DFT results

tetragonal Al7Os4Ge in P4mm, no. 99 was studied in r²SCAN, where its shear modulus equals 110 GPa and its Young's modulus of elasticity equals 279 GPa. rhombohedral PdTlSe2 in R-3m, no. 166 was studied in HSE, where its formation energy per atom equals -0.37 eV per atom. Within r²SCAN+U, tetragonal VPtO4 in P-42_1m, no. 113 is found to have a Λ50 (r2SCAN+U phonon BTE, 300 K) of 114.3 nm and a r2SCAN+U BTE 4ph share of heat-carrying phonon scattering at T = 300 K of 3.2 %. Within r²SCAN, weberite Sr2Sb2O7 is found to have a bulk modulus B of 149 GPa. A (100) slab of orthorhombic AgSi2As3 in Cmc2_1, no. 36 was studied in r²SCAN, where its E_vac − E_VBM equals 5.20 eV. Within r²SCAN, rock-salt LiF is found to have a formation energy per atom of -3.17 eV per atom. In experiments on it, the formation enthalpy is -616 kJ/mol (298 K). Within r²SCAN, a (0001) slab of rhombohedral Na3F2 in R-3m, no. 166 is found to have a work function of 3.65 eV. Within strained cells' stresses (r²SCAN), cubic Sn3As4 in P-43m, no. 215 (temperature: 900, bands: hse06, carriers: electrons, doping: 19) is found to have an input longitudinal modulus for the AMSET calculation of 76 GPa. cubic NiS in P2_13, no. 198 was studied in GGA-PBEsol, where its calculated band gap equals 0.00 eV. As measured, NiS (hexagonal NiAs-type, low-temperature phase, P63/mmc) has a band gap of 0.15 eV (single crystal, optical reflectivity). CrMnSi4 in Cmmm (double counting: fixed, bands: r2scan, kelvin: 600) was studied in r²SCAN+DMFT at 600 K with a fixed double counting, paramagnetic, with an assumed rate for phonons (remark: with mostly assumed scattering), where its DMFT resistivity at 600 K equals 120 μΩ cm. tetragonal NbGe2 in I4/mmm, no. 139 was studied in r²SCAN, where its formation energy per atom equals -0.24 eV per atom. When NbGe2 (hexagonal, P6222) is measured, the formation enthalpy is -87.1 kJ/mol (298 K, derived from disproportionation temperature and thermodynamic data). Within MPB, on r²SCAN with the gap of HSE06, β-TeO3 is found to have a min. pitch of two adjacent waveguides operating at 450 nm of 667 nm. Within HSE, WAs2Te2 in R3m is found to have a hole Fermi surface complexity factor (HSE06) of 4.0, a smallest eigenvalue of the HSE06 hole effective mass tensor of 0.38 m_e, a mh* in the heaviest direction (HSE06) of 1.84 m_e, a smallest HSE06 direct gap between the top two valence bands near the band edge of 0.86 eV, an assured hole Fermi surface complexity factor (HSE06) of 1.1 and an assured hole DOS mass mdh calculated with the HSE06 hybrid functional of 0.86 m_e. Within r²SCAN+rVV10, a (321) slab of cubic Sn2Ag3Ge3P6 in I-43m, no. 217 (remark: may be polar) is found to have a specific surface energy of 1.05 J m⁻². Within r²SCAN, orthorhombic MnGe3O8 in Immm, no. 71 (temperature: 300) is found to have a relative weight of four-phonon processes in the scattering of heat-conducting phonons at 300 K (r2SCAN Boltzmann transport) of 2.6 % and a phonon mean-free-path at a normalised accumulated thermal conductivity of 0.5 at 300 K (Peierls–Boltzmann equation, r²SCAN) of 76.4 nm. Within r²SCANh, rhombohedral Ti4Hg3CaO12 in R3, no. 146 is found to have a high-frequency relative permittivity of 6.24, a lowest optical phonon frequency at Γ of 43 cm-1 and a highest Γ-point phonon frequency including LO–TO splitting of 774 cm-1. Within an independent-particle absorption spectrum (r²SCAN, shifted to HSE06's gap), triclinic Mg2AsI6Br in P-1, no. 2 is found to have a calculated offset of the absorption edge above Eg of 0.02 eV, a birefringence at 589 nm of 0.216 and a n(589 nm) of 2.38. tetragonal NbZrMnK5O5F6 in P4, no. 75 was studied in r²SCAN+U+rVV10, where its volume per atom equals 15.2 Å3/atom. orthorhombic Al2KGeAs in Pnma, no. 62 was studied in r²SCAN+rVV10, where its r2SCAN-BTE κl ∥ a at 300 K equals 5.06 W m⁻¹ K⁻¹, its lattice thermal conductivity along the b axis at 300 K (BTE, r2SCAN) equals 8.71 W m⁻¹ K⁻¹, its c-axis phonon thermal conductivity κph at T = 300 K (Boltzmann transport equation, r²SCAN meta-GGA) equals 3.64 W m⁻¹ K⁻¹, its phonon mean-free-path at a normalised accumulated thermal conductivity of 0.5 at 300 K (Peierls–Boltzmann equation, r²SCAN) equals 35.0 nm, its direction-averaged phonon thermal conductivity of the isotopically pure crystal at 300 K from the Boltzmann transport equation with r2SCAN equals 5.91 W m⁻¹ K⁻¹ and its relative weight of four-phonon processes in the scattering of heat-conducting phonons at 300 K (r2SCAN Boltzmann transport) equals 11.7 %. Within r²SCAN+rVV10, rhombohedral GeSb2Te4 in R3m, no. 160 is found to have a net magnetization of 0.00 μ_B/atom. orthorhombic NiHo2Ge6 in Amm2, no. 38 was studied in r²SCAN, where its formation energy per atom equals -0.54 eV per atom. Within strained cells' stresses (r²SCAN+rVV10), orthorhombic Ga2Te5 in Cmc2_1, no. 36 (temperature: 600, bands: hse06, carriers: holes, doping: 19) is found to have an input longitudinal modulus for the AMSET calculation of 37 GPa. Within r²SCAN+rVV10, triclinic W2LiO4Br5 in P-1, no. 2 is found to have a shear modulus of 9 GPa and a Young's modulus of elasticity of 23 GPa. tetragonal Ag3YOBr3Cl in P4/nmm, no. 129 was studied in r²SCAN, where its formation energy per atom equals -1.41 eV per atom.